First-principles data

SOGGA predicts that cubic Ru<sub>7</sub>Ti in Fm-3m has a cell volume per atom of 13 Å³ per atom.
DFT-r2SCAN gives tetragonal Ga<sub>2</sub>AuNiZn<sub>4</sub> in P4/mmm (fixed Zn<sub>4</sub>NiCuGa<sub>2</sub> cell) an electronic DOS in a window of about ±0.2 eV centered on the Fermi energy of 0.323 states/eV per atom.
HISS gives trigonal Ni<sub>2</sub>PtFe<sub>6</sub> in P-3m1 (remark: doubtful: it relaxed to a cell whose proportions differ from the given one's by over 8%) a cell volume per atom of 13 Å³ per atom.
DFT (LDA) predicts that rhombohedral HfKS<sub>2</sub> in R-3m has an elastic Debye temperature θ<sub>D</sub> of 335.8 K.
DFT-PBEsol gives PbGeSeO6 in P312 a formation enthalpy of -1.2 eV/atom.
MACE-MPA-0 (machine-learned potential) gives Ca3Al3Sn2SbO14 in P321 (remark: without LO-TO splitting) a maximum zone-center phonon frequency (no LO-TO splitting) of 764 1/cm.
MACE-MPA-0 (machine-learned potential) predicts that Te2SeSO8 in Cm (-1.6% uniaxial strain along [100]) has an E<sub>strain</sub> of 0.948 meV per atom and a uniaxial stress (+ tensile, − compressive) of -1.170 GPa.
DFT-PBEsol predicts that Hg4CdSe4Te in Imm2 has a cell volume per atom of 30 Å³ per atom.
DFT-HSE06 predicts that monoclinic Sr<sub>2</sub>GeO<sub>2</sub>Te<sub>2</sub> in C2/m (P = 6 GPa) has a theoretical band-gap energy of 1.4 eV.
HSEsol predicts that tetragonal BaTeSe<sub>2</sub> in P4mm (remark: doubtful: the k-mesh, or the interpolation on it, may be too coarse) has an electronic DOS in a window of about ±0.2 eV centered on the Fermi energy of 0.090 states/eV per atom.
DFT-HSE06 gives orthorhombic FeUSe<sub>3</sub> in Cmcm an electronic DOS in a window of about ±0.2 eV centered on the Fermi energy of 0.212 states/eV per atom, a spin polarization near the Fermi level of 100 % and a maximum atom-resolved spin moment of 2.180 μB.
DFT-HSE06 gives monoclinic MoHf<sub>2</sub> in C2/m a cell volume per atom of 20 Å³ per atom.
LAK predicts that WMoRuNi in Pmm2 (remark: doubtful: it includes the strain energy of another functional's geometry) has a formation enthalpy of 0.2 eV/atom.
r2SCAN+rVV10+SOC predicts that Mg3HfRh8 in P3m1 has a cell volume per atom of 16 Å³ per atom.
DFT-HSE06 gives ScCu2Zn in P4/mmm an electronic DOS in a window of about ±0.2 eV centered on the Fermi energy of 0.413 states/eV per atom, an average Fermi velocity of 6.267 10⁵ m/s, a Voigt–Reuss–Hill shear modulus of 44.27 GPa, a VRH Young's modulus of 115.0 GPa, a second-order elastic constant C<sub>11</sub> of 127.2 GPa and a second-order elastic constant C<sub>12</sub> of 74.43 GPa.
DFT-HSE06 gives Au3Cu in I4/mmm an electronic DOS in a window of about ±0.2 eV centered on the Fermi energy of 0.213 states/eV per atom, an average Fermi velocity of 14.17 10⁵ m/s, a Voigt–Reuss–Hill shear modulus of 24.70 GPa, a VRH Young's modulus of 70.05 GPa, a second-order elastic constant C<sub>11</sub> of 156.8 GPa and a second-order elastic constant C<sub>12</sub> of 145.5 GPa.
PET-OMAD-S (machine-learned potential) predicts that rhombohedral ZnScInO<sub>4</sub> in R3m (+2% (0001) biaxial strain) has a cell volume per atom of 13 Å³ per atom.
B3PW91 gives cubic VCsCl<sub>6</sub> in F-43m a theoretical E<sub>g</sub>^dir of 2.417 eV.
PBEsol+DMFT gives hexagonal Mn<sub>4</sub>C<sub>2</sub>PSe in P-6m2 a highest long-lived on-site d-electron moment in the paramagnetic (PM) phase of 2.085 μB and a largest unscreened (instantaneous) d-shell local moment of 2.721 μB.
DFT-PBEsol predicts that rhombohedral Cu<sub>3</sub>K<sub>2</sub>RbP<sub>2</sub> in R-3m (uniaxial strain ε = +2.25% along [11-20]) (remark: doubtful) has an electron effective mass m* of 0.39 m₀.
In experiments on NbKO3 (P4mm), the volume is 12.98 Å³/atom (diffraction). PET-MAD-S 1.6+D3(BJ) (machine-learned potential) predicts that cubic NbKO<sub>3</sub> has a cell volume per atom of 13 Å³ per atom.
DFT-PBEsol gives orthorhombic FeYO<sub>3</sub> in Imma a net magnetization of 0.6 μB/atom.
Experiment gives unstrained SnS2 (P-3m1) an optical gap of 2.29 eV (300 K, piezoreflectance). GLLB-SC predicts that berndtite (SnS<sub>2</sub>) in P-3m1 (under +2.4% shear between [1-100] and [11-20]) has a theoretical band-gap energy of 2.6 eV.
OFR2 gives Cu2SnSb in P-6m2 (remark: doubtful) an average Fermi velocity of 8.363 10⁵ m/s.
DFT-r2SCAN predicts that trigonal Au<sub>2</sub>ScYSi<sub>2</sub> in P3m1 has a density of 8.490 g/cm3, a mean nearest-neighbour distance of 2.648 Å, an a of 4.282 Å, a lattice parameter c of 7.192 Å and an average distance from the Si site to the atoms in its nearest-neighbour shell of 2.837 Å.
DFT-PBEsol predicts that Ga8P3Sb5 in P3m1 has a cell volume per atom of 25 Å³ per atom.
DFT (LDA) gives cubic AlRhCo in F-43m an electronic DOS in a window of about ±0.2 eV centered on the Fermi energy of 0.931 states/eV per atom, an average Fermi velocity of 2.881 10⁵ m/s, a spin polarization near the Fermi level of -60.82 % and a maximum atom-resolved spin moment of 1.666 μB.
PET-OMat-S (machine-learned potential) gives orthorhombic TiMo<sub>5</sub>Nb<sub>6</sub> in Immm a lowest zone-center optical phonon frequency (negative if imaginary) of 128.1 1/cm.
MACE-MPA-0 (machine-learned potential) predicts that rhombohedral Sn<sub>3</sub>In<sub>2</sub>Pd<sub>3</sub> in R-3m has a bulk modulus B<sub>0</sub> of 70 GPa.
PBEsol+DMFT gives orthorhombic CoLiN in Pmn2<sub>1</sub> (+3% (010) biaxial strain) a highest long-lived on-site d-electron moment in the paramagnetic (PM) phase of 0.292 μB, a largest unscreened (instantaneous) d-shell local moment of 1.602 μB and a mass enhancement factor of 1.504.
DFT-r2SCAN predicts that orthorhombic CoMoGe in Pnma has a cell volume per atom of 13 Å³ per atom.
MACE-MPA-0 (machine-learned potential) gives trigonal CrKS<sub>2</sub>O<sub>8</sub> in P-3 a second-order elastic constant C<sub>44</sub> of 18.09 GPa, a VRH Poisson's ratio of 0.199, a speed of sound (longitudinal, polycrystalline) of 5.010 km s⁻¹, a shear sound speed (polycrystalline) of 3.071 km s⁻¹ and an elastic Debye temperature θ<sub>D</sub> of 416.0 K.